DFT results

r2SCAN predicts that rhombohedral Ti₄C₃N (R3̄m, No. 166) has a net magnetic moment μ of 0.00 μB/atom.
r2SCAN gives cubic VNi₁₂Ge₃ (Im3̄m, No. 229) a shear modulus G of 100 GPa and a Young's modulus of 260 GPa.
r2SCAN gives Ba4PbBi3O12 (C2/m) an enthalpy of formation of -1.97 eV atom⁻¹.
r2SCAN predicts that C15 ZrW₂ (311) has a work function φ of 3.93 eV.
HSE06 gives pyrite-type MgSe₂ a calculated energy band gap of 2.64 eV.
r2SCAN gives cubic Ba₂MgUO₆ (Fm3̄m, No. 225) a net magnetic moment μ of 0.00 μB/atom.
r²SCAN+rVV10 gives orthorhombic Sc₆Te₂Se (Pnma, No. 62) an enthalpy of formation of -1.05 eV atom⁻¹.
r²SCAN+rVV10 gives monoclinic Ga₂TeS₂ (311̄) (Cc, No. 9) a γ_surf of 0.43 J m⁻².
r2SCAN gives orthorhombic ZrFe₃Ge₂ (Pmmn, No. 59) a ρ_calc of 7.61 g cm⁻³, a decomposition energy (negative if stable) of 55 meV/atom, an E_coh per atom of 4.87 eV atom⁻¹ and a total DOS at the Fermi energy of 0.50 per eV per atom.
HSE06 with spin-orbit coupling where it matters, averaged at 300 K, over all directions gives Ag2CdSnSeS3 (Cm) a ⟨mh*⟩ (HSE06) of 0.65 m0.
r2SCAN gives an interstitial C atom (Cᵢ) in tetragonal Mo₂Si (I4/mcm, No. 140) a binding energy of a single interstitial C atom of -2.05 eV, an effective volume of one added carbon atom of 8.2 Å³ and a net cell magnetic moment change ΔM for one added C atom of 0.00 μB.
r2SCAN gives hexagonal Y₅Pb₃ (101̄0) (P6₃/mcm, No. 193) a work function φ of 4.39 eV.
r²SCAN+D4 predicts that monoclinic Al₂Si₂O₅(OH)₄ (Cc, No. 9) has a net magnetic moment μ of 0.00 μB/atom.
r2SCAN predicts that a neutral Ge monovacancy (VGe) in cubic Mg₂Ge₃O₈ (P4₃32, No. 212) (germanium chemical potential at its upper limit) has a formation energy E_f of 9.69 eV.
r2SCAN predicts that tetragonal ScAl₂Si (111) (P4/mmm, No. 123) has a r²SCAN adsorption energy of F of -1.633 eV.
r2SCAN gives orthorhombic Ag₂SiS₃ (100) (Cmc2₁, No. 36) an IP of 6.00 eV.
HSE06 gives rhombohedral La₃YTi₄O₁₄ (R3̄m, No. 166) a calculated energy band gap of 4.48 eV.
r2SCAN gives trigonal Ta₂W₃Mo₄ (P3̄m1, No. 164) a ρ_calc of 14.82 g cm⁻³, a decomposition energy (negative if stable) of -5 meV/atom, an E_coh per atom of 7.06 eV atom⁻¹ and a total DOS at the Fermi energy of 0.41 per eV per atom.
HSE06 predicts that monoclinic Gd₂SiO₅ has a calculated min. direct gap of 6.63 eV. In experiments on it, the band gap is 5.95 eV.
r2SCAN gives rhombohedral YIr₃ (112̄6) (R3̄m, No. 166) a γ_surf of 2.15 J m⁻².
r2SCAN gives the (112) surface of Ca3MoO6 (P21/c) an IP of 5.68 eV.
r2SCAN gives B33 HfPt (Cmcm, No. 63) a shear modulus G of 62 GPa and a Young's modulus of 169 GPa.
r2SCAN predicts that perovskite GdGaO₃ has a net magnetic moment μ of 0.00 μB/atom.
r2SCAN predicts that trigonal SrLa₈MgSi₆O₂₆ (P3, No. 143) has a compression modulus of 121 GPa.